* cotunnite-type PbBr2: r2SCAN+rVV10 formation energy -1.05 eV atom⁻¹; vs observed: formation enthalpy = -66.2 kcal/mol (PbCl2 type, 298 K)
* Tb3Fe5O12 garnet: GGA-PBE lattice parameter a 12.448 Å; vs observed: a = 12.434 Å (garnet, 290 K, neutron powder diffraction)
* Ag2WO4 (space group Pnn2, No. 34): GGA-PBE calculated min. direct gap 1.68 eV; vs observed: optical gap = 3.22 eV (at an unstated temperature, on a commercial sample)
* L12-ordered CoPt3: BEEF-vdW elastic constant C33 285 GPa, elastic constant C44 106 GPa, elastic constant C66 106 GPa; vs observed: C44 = 102 GPa (L12 ordered (Cu3Au type), single crystal, 300 K, inelastic neutron scattering)
* auricupride (Cu3Au): vdW-DF3-opt2 aggregate shear modulus 47.8 GPa, polycrystalline elastic modulus E 130 GPa, ν_iso 0.357, elastic constant C11 189 GPa, elastic constant C12 132 GPa, elastic constant C13 132 GPa; vs observed: C11 = 190.7 GPa (single crystal), C12 = 138.3 GPa (single crystal); Cu3Au (fcc, Fm-3m): Young's modulus = 114.74 GPa (polycrystal)
* Zr2InC MAX phase (space group P6_3/mmc, No. 194): r2SCAN+D4 aggregate shear modulus 90.1 GPa, polycrystalline elastic modulus E 219 GPa, ν_iso 0.216, elastic constant C11 267 GPa, elastic constant C12 66.9 GPa, elastic constant C13 63.5 GPa
* B20 CrSi: OFR2 local spin moment on Cr 0.83 μ_B
* gamma-CuBr: HSE06+D3 (remark: without LO-TO splitting) highest optical phonon frequency at Γ 149 cm-1; vs observed: highest zone-centre phonon = 135 cm⁻¹ (77 K, inelastic neutron scattering)
* Cs3Bi2I6Cl3 (space group P-3m1, No. 164): HSEsol mean atomic volume 41.4 Å3/atom
* SrTa2O6 (space group Pnma): HSE06+D3 formation energy -3.14 eV atom⁻¹
* trirutile CoTa2O6, structure relaxed with r2SCAN+D4: HSE06 (remark: on the structure from r²SCAN+D4) high-frequency dielectric constant 4.84
* ICl (space group P2_1/c, No. 14): BEEF-vdW, with its ensemble's spread formation energy -0.23 eV atom⁻¹; vs observed: formation enthalpy = -8.44 kcal/mol (α, 298 K)
* RbFeMo2O8 (space group P-3m1, No. 164): revTPSS (remark: in its own antiferromagnetic order) total magnetic moment per atom 0.00 Bohr magnetons per atom
* Ba6BiB3S12 (space group P2_1/c, No. 14): HSE06, corrected for spin-orbit coupling calculated min. direct gap 3.13 eV
* EuVO4 (space group I4_1/amd, No. 141): HSE06+D3 lattice parameter a 7.180 Å, lattice parameter c 6.311 Å; vs observed: a = 7.236, c = 6.365 Å (tetragonal zircon-type, 300 K, powder XRD)
* Heusler Rh2MnGe (space group Fm-3m, No. 225): r²SCAN mean atomic volume 13.8 Å3/atom
* α-SrSiO3 (space group C2/c, No. 15): AM05 lattice parameter a 12.374 Å, unit-cell parameter b 7.168 Å, lattice parameter c 10.891 Å, unit cell parameter beta 111.69 degrees; vs observed: a = 12.305, b = 7.129, c = 10.861 Å (single crystal, single-crystal diffraction, on the paper's own axes)
* AlSb: r2SCANh characteristic Debye temperature Θ 303 K; vs observed: Debye temperature = 292 K (zincblende, 300 K)
* β-SeCl4: r2SCAN0 calculated min. direct gap 4.95 eV
* L21 Ru2MnSi: AM05 lattice parameter a 5.836 Å; vs observed: a = 5.887 Å (L21, 298 K)
* NaInO2 (space group R-3m, No. 166): r2SCAN+D4 calculated band-gap energy 2.73 eV; vs observed: band gap = 3.9 eV (rhombohedral delafossite, powder, diffuse reflectance spectroscopy)
* NaCl, with r2SCAN cell and atomic positions: G₀W₀@PBE calculated band-gap energy 8.19 eV; vs observed: band gap = 8.6 eV (NaCl structure)
* antifluorite Be2B (space group Fm-3m, No. 225): B3LYP lattice parameter a 4.567 Å; vs observed: a = 4.67 Å (diffraction)
* Na2Ti2As2O (space group I4/mmm, No. 139): AM05 mean atomic volume 17.7 Å3/atom